{"formula": "cesium sulfide", "sg": "Fm3̄m, No. 225", "xc": "WC", "energy of formation [eV per atom]": -1.3, "experimental value": "Cs2S (Pnma): formation enthalpy = -339.5 kJ/mol (298 K)"}
{"formula": "CsCaIrH₆", "sg": "F4̄3m, No. 216", "xc": "r2SCAN+SOC", "volume [Å³ per atom]": 14}
{"formula": "Bi₃AsSe₆", "sg": "R3m, No. 160", "case": "biaxial ε∥ = +2%, (0001) plane", "xc": "GFN1-xTB (tight binding)", "remark": "without LO-TO splitting", "top optical phonon [cm⁻¹]": 235}
{"formula": "indium nitride", "case": "shear strain of +4.5% between the [11̄00] and [0001] directions", "xc": "PET-OMAD-S (machine-learned potential)", "remark": "without LO-TO splitting", "top optical phonon [cm⁻¹]": 553, "experimental value": "InN (F-43m): highest zone-centre phonon = 457 cm⁻¹ (film, Raman scattering)"}
{"formula": "CsAcF₄", "sg": "P4/mmm, No. 123", "case": "+3% [001] uniaxial strain", "xc": "r²SCAN", "static permittivity": 8}
{"formula": "V₃In", "sg": "Pm3̄n, No. 223", "xc": "GGA-PBEsol", "remark": "without LO-TO splitting", "top optical phonon [cm⁻¹]": 252}
{"formula": "Cd2HgZnS4", "sg": "Amm2", "xc": "GGA-PBEsol", "bulk modulus [GPa]": 64}
{"formula": "HfAuCu", "sg": "P4/nmm, No. 129", "xc": "HSE", "bulk modulus [GPa]": 147}
{"formula": "AgSnGaF₆", "sg": "P3, No. 143", "case": "biaxial ε∥ = +3%, (0001) plane", "xc": "GGA-PBEsol", "energy relative to the unstrained cell [meV/atom]": 6.577, "mean in-plane stress, positive in tension [GPa]": 2.411}
{"formula": "ScZrNi2", "sg": "Fm-3m", "xc": "LDA", "energy of formation [eV per atom]": -0.4}
{"formula": "TaTiSi₂P₂", "sg": "P4mm, No. 99", "xc": "LDA (VWN)", "density of states within about 0.2 eV of the Fermi level [states/eV per atom]": 0.244}
{"formula": "Ni₂GaSb", "sg": "P6̄m2, No. 187", "xc": "GGA-PBEsol", "density of states within about 0.2 eV of the Fermi level [states/eV per atom]": 0.520, "mean Fermi velocity [10⁵ m/s]": 6.431, "Drude plasma energy (mean over directions) [eV]": 6.689, "Drude plasma energy (in the basal plane) [eV]": 7.458, "Drude plasma energy (along c) [eV]": 4.795, "resistivity times mean free path, ρλ (mean over directions) [10⁻¹⁶ Ω m²]": 8.478}
{"formula": "CuAgIn₄Sn₄", "sg": "Amm2, No. 38", "xc": "HSE", "energy of formation [eV per atom]": 0.1}
{"formula": "ScPt₂Ag", "sg": "I4/mmm, No. 139", "xc": "PET-MAD-S 1.6 (machine-learned potential)", "energy of formation [eV per atom]": -0.9}
{"formula": "MnAgGa", "sg": "P6₃/mmc, No. 194", "xc": "GGA-PBEsol", "energy of formation [eV per atom]": 0.1}
{"formula": "tetragonal zirconia", "case": "+2% [001] uniaxial strain", "xc": "r²SCAN", "lowest optical phonon at the zone centre (negative if imaginary) [cm⁻¹]": 88.68, "mean lattice thermal conductivity at 300 K [W/(m K)]": 4.684, "lattice thermal conductivity across the c axis at 300 K [W/(m K)]": 5.218, "lattice thermal conductivity along the c axis at 300 K [W/(m K)]": 3.615, "mean lattice thermal conductivity at 300 K with a single isotope of each element [W/(m K)]": 4.697, "experimental value": "unstrained ZrO2 (tetragonal, P42/nmc): thermal conductivity = 3 W/(m K) (ceramic, yttria-stabilised (Y-TZP)), thermal conductivity = 2.5 W/(m K) (ceramic, 293 K, Y2O3-stabilised (Y-TZP))"}
{"formula": "TaNiCo", "sg": "P6₃/mmc, No. 194", "case": "using the TaIrCo cell parameters", "xc": "WC", "density of states within about 0.2 eV of the Fermi level [states/eV per atom]": 0.934, "largest spin moment on one atom [μB]": 0.000}
{"formula": "ordered In₀.₈Al₀.₂Sb", "sg": "I4̄, No. 82", "xc": "r²SCAN", "remark": "without LO-TO splitting", "top optical phonon [cm⁻¹]": 293}
{"formula": "ordered Cd₀.₇₅Mg₀.₂₅Se", "sg": "I4̄2m, No. 121", "xc": "GGA-PBEsol", "energy of formation [eV per atom]": -0.7}
{"formula": "AgAuSn", "sg": "R-3m", "xc": "GGA-PBEsol", "energy of formation [eV per atom]": -0.1}
{"formula": "Pt₃Cu", "sg": "P4/mmm, No. 123", "xc": "TPSS", "volume [Å³ per atom]": 14}
{"formula": "strontium magnesium fluoride", "sg": "I4₁/a, No. 88", "xc": "HISS", "lowest optical phonon at the zone centre (negative if imaginary) [cm⁻¹]": 79.29}
{"formula": "Sc₆Co₃In₂Ga", "sg": "Cmmm, No. 65", "xc": "r²SCAN", "remark": "doubtful", "bulk modulus [GPa]": 87}
{"formula": "GaAlO₃", "sg": "R3c, No. 161", "xc": "r²SCAN", "elastic constant C33 [GPa]": 426.6, "elastic constant C44 [GPa]": 118.7, "Poisson's ratio (Hill average)": 0.269, "longitudinal speed of sound in a polycrystal [km/s]": 8.947, "transverse speed of sound in a polycrystal [km/s]": 5.030, "elastic Debye temperature [K]": 799.2}